Computed values

With AM05, we obtain for diamond cubic tin (-0.8% [110] uniaxial strain) a volume of 35.1 Å³ per atom. In the lab, unstrained Sn (Fd-3m) shows a volume of 34.19 Å³/atom (diffraction). With DFT (PBE), we obtain for antifluorite potassium telluride (biaxial ε_∥ = +1%, (001) plane) a volume of 47.1 Å³ per atom. Experimentally, unstrained K2Te (Fm-3m) has a volume of 46.50 Å³/atom (diffraction). Calculations on hexagonal Y-Pt compound YPt5 (space group P6/mmm) with AM05 yield a volume of 17.6 Å³ per atom. Calculations on Hf2Ge (space group I4/mcm) (at 9 GPa) with DFT (PBEsol) yield a volume of 17.7 Å³ per atom. Calculations on bcc potassium (+1% [110] uniaxial strain) with PBE+D4 yield a volume of 70.3 Å³ per atom. Measurements on unstrained K (Im-3m) find a volume of 71.77 Å³/atom (66 K, diffraction). With DFT (PBE), we obtain for hexagonal close-packed ruthenium a volume of 13.8 Å³ per atom. Experiment gives it a volume of 13.55 Å³/atom (diffraction). Calculations on CuAu-ordered GaP0.5As0.5 (biaxial ε_∥ = -2%, (001) plane) with PET-OMAD-S (machine-learned potential) yield a volume of 20.9 Å³ per atom. Calculations on 2H-silicon carbide (biaxial ε_∥ = -2.25%, (10-10) plane) with DFT (PBE) yield a volume of 10.2 Å³ per atom. Measurements on unstrained SiC (P63mc) find a volume of 10.34 Å³/atom (diffraction). Calculations on trigonal scandium aluminum nitride Sc2AlN3 (space group P-3m1) (biaxial ε_∥ = +2%, (10-10) plane) with DFT (PBEsol) yield a volume of 10.5 Å³ per atom. With DFT (PBEsol), we obtain for fcc iridium a volume of 14.1 Å³ per atom. Experimentally, it has a volume of 14.15 Å³/atom (diffraction). Calculations on tetragonal Ni-Ag-Ir compound NiAgIr2 (space group P4/mmm) with PET-OMat-S (machine-learned potential) yield a volume of 14.3 Å³ per atom. With r2SCAN meta-GGA, we obtain for cubic lithium nickel silicide LiNi2Si (space group Fm-3m) a volume of 10.4 Å³ per atom. With DFT (PBEsol), we obtain for wurtzite ZnS (space group P63mc) (+0.8% biaxial strain in the (0001) plane) a volume of 19.4 Å³ per atom. Experiment gives unstrained ZnS (P63mc) a volume of 19.81 Å³/atom (diffraction). Calculations on zinc-blende cadmium selenide (space group F-43m) (-1.6% [001] uniaxial strain) with MACE-MPA-0 (machine-learned potential) yield a volume of 30.2 Å³ per atom. Experimentally, unstrained CdSe (P63mc) has a volume of 28.05 Å³/atom (diffraction). With DFT (PBE), we obtain for trigonal scandium indium gallium nitride ScInGaN3 (space group P3m1) a volume of 11.5 Å³ per atom. Calculations on AlCu (space group P4/nmm) with DFT (PBE) yield a volume of 13.8 Å³ per atom. Measurements on AlCu (C2/m) find a volume of 14.03 Å³/atom (diffraction). Calculations on tetragonal sodium hydrogen difluoride (space group I4/mcm) with PET-OMAD-S (machine-learned potential) yield a volume of 9.9 Å³ per atom. Experiment gives NaHF2 (R-3m) a volume of 11.98 Å³/atom (diffraction). Calculations on tetragonal hafnium silicon selenide (space group P4/nmm) with PET-OMAD-S (machine-learned potential) yield a volume of 17.6 Å³ per atom. When HfSiSe (P4/nmm) is measured, the volume is 18.27 Å³/atom (diffraction). Calculations on trigonal Pd-In compound Pd2In3 (space group P-3m1) with DFT-LDA yield a volume of 19.0 Å³ per atom. Calculations on tetragonal WGeTi (space group I4mm) with r2SCAN meta-GGA yield a volume of 15.5 Å³ per atom. Calculations on alpha-lithium oxide (under 8 GPa) with PET-OMAD-S (machine-learned potential) yield a volume of 7.4 Å³ per atom. As measured, Li2O (Fm-3m) at ambient pressure has a volume of 8.23 Å³/atom (diffraction). With SCAN, we obtain for cubic Ca3PCl3 (space group Pm-3m) a volume of 26.0 Å³ per atom. Experimentally, Ca3PCl3 (Pm-3m) has a volume of 26.22 Å³/atom (diffraction). Calculations on θ-Al2Cu (space group I4/mcm) with DFT (PBEsol) yield a volume of 14.5 Å³ per atom. In experiments on it, the volume is 14.96 Å³/atom (diffraction). Calculations on rhombohedral InBPSb (space group R3m) (biaxial ε_∥ = +1.5%, (0001) plane) with optB88-vdW yield a volume of 23.5 Å³ per atom.